Calculations on SnPb4Se4Te (R3m) with hybrid DFT (HSE06) yield a calculated bandgap energy of 0.58 eV. When SnPb4Se4Te (alloy, Fm-3m) is measured, the band gap is 0.14 eV (300 K, handbook value).
Calculations on AsAuSn (R3m) with DFT-PBEsol yield a calculated bandgap energy of 0.51 eV.